Calculated properties

- CrN2Nb in P-6m2, No. 187: PET-OMat-S (machine-learned potential) cell volume per atom 9.7 Å3/atom
- B3Co4 in C2/c, No. 15, +1% uniaxial strain parallel to [001]: GGA-PBE cell volume per atom 8.3 Å3/atom
- α-silicon nitride, (10-10) biaxial strain, ε = -0.5%: GGA-PBEsol cell volume per atom 10.5 Å3/atom [experiment: unstrained Si3N4 (P31c): volume 10.49 Å³/atom (diffraction)]
- CsF13Sb4 in I-4, No. 82: r²SCAN cell volume per atom 17.4 Å3/atom [experiment: CsF13Sb4 (I4/m): volume 17.51 Å³/atom (diffraction)]
- CuMg in P4mm, No. 99: vdW-DF2 cell volume per atom 16.6 Å3/atom
- IrMo4Nb2Pt in Pm, No. 6, -0.8% uniaxial strain parallel to [010]: DFT-LDA cell volume per atom 15.4 Å3/atom
- HfV4N5 in I4/m: GGA-PBEsol cell volume per atom 9.2 Å3/atom
- Pb2TiSnO6 in P4/mmm, at 10 GPa: PET-MAD-S 1.6 (machine-learned potential) cell volume per atom 12.3 Å3/atom
- ordered Al0.75In0.25 in Pm-3m, No. 221: DFT-LDA cell volume per atom 18.1 Å3/atom
- GaIn2N4Sc in Cm, No. 8, (001) biaxial strain, ε = -1.5%: GGA-PBEsol cell volume per atom 13.9 Å3/atom
- Al3B5N8 in Amm2, No. 38, pressurized to 2 GPa: r2SCAN+rVV10 cell volume per atom 10.3 Å3/atom
- CuAu-ordered Ga0.5Al0.5As: GGA-PBE cell volume per atom 23.7 Å3/atom
- cubic antiperovskite Ca3OSn: r²SCAN cell volume per atom 22.5 Å3/atom [experiment: volume 22.59 Å³/atom (diffraction)]
- calcium titanate in P4mm, No. 99: PET-OMAD-S (machine-learned potential) (remark: doubtful: it relaxed to a cell whose proportions differ from the given one's by over 8%) cell volume per atom 11.7 Å3/atom [experiment: CaTiO3 (Pnma): volume 11.17 Å³/atom (298 K, diffraction)]
- N3TaW2 in P-6m2, No. 187: GGA-PBE cell volume per atom 10.5 Å3/atom
- I6KPb2Tl in P4/mmm, No. 123: PET-MAD-S 1.6 (machine-learned potential) cell volume per atom 49.7 Å3/atom
- Cd3ZnS2Se2 in P3m1: MACE-MPA-0 (machine-learned potential) cell volume per atom 26.6 Å3/atom
- CdPbSeTe in Amm2, No. 38, pressurized to 8 GPa: GGA-PBE cell volume per atom 26.5 Å3/atom
- delafossite CuO2Rh in R-3m, No. 166: r²SCAN cell volume per atom 11.8 Å3/atom [experiment: volume 11.71 Å³/atom (diffraction)]
- YScN2 in P4/mmm: GGA-PBEsol cell volume per atom 12.8 Å3/atom
- antifluorite magnesium plumbide, +1.5% uniaxial strain parallel to [001]: PET-OMat-S (machine-learned potential) cell volume per atom 27.7 Å3/atom [experiment: unstrained Mg2Pb (Fm-3m): volume 26.62 Å³/atom (diffraction)]
- gamma-triphosphorus pentanitride, -2.4% uniaxial strain parallel to [001]: optB88-vdW cell volume per atom 9.3 Å3/atom [experiment: unstrained P3N5 (Imm2): volume 9.25 Å³/atom (diffraction)]
- Cd in Fm-3m: PBEsol+D3(BJ) cell volume per atom 19.6 Å3/atom [experiment: Cd (P63/mmc): volume 21.59 Å³/atom (diffraction)]
- CdO6Si2Zn in R3, No. 146, (0001) biaxial strain, ε = +4.5%: GGA-PBEsol cell volume per atom 10.4 Å3/atom
- Nb3AsP2 in Cm, Cm order with 42% unlike pairs: GGA-PBE cell volume per atom 16.7 Å3/atom
- C3Si in Pmm2, No. 25, pressurized to 4 GPa: PBE+D3(BJ) cell volume per atom 10.7 Å3/atom
- MoSTe3W in P3m1, No. 156, (0001) biaxial strain, ε = +1%: rev-vdW-DF2 cell volume per atom 23.6 Å3/atom
- Hf2NbO8Ti in Cm, No. 8: CHGNet 0.3.0 (machine-learned potential) cell volume per atom 14.0 Å3/atom
- Nb2B in I4/mcm: GGA-PBEsol cell volume per atom 13.4 Å3/atom
- L12 PtNi3 in Pm-3m: EAM (force field) cell volume per atom 11.4 Å3/atom
- O6SnSr2Zr in I4/m, No. 87, (001) biaxial strain, ε = +0.75%: GGA-PBEsol cell volume per atom 13.7 Å3/atom
- Ge11Sn in Cm, No. 8: GGA-PBEsol cell volume per atom 23.9 Å3/atom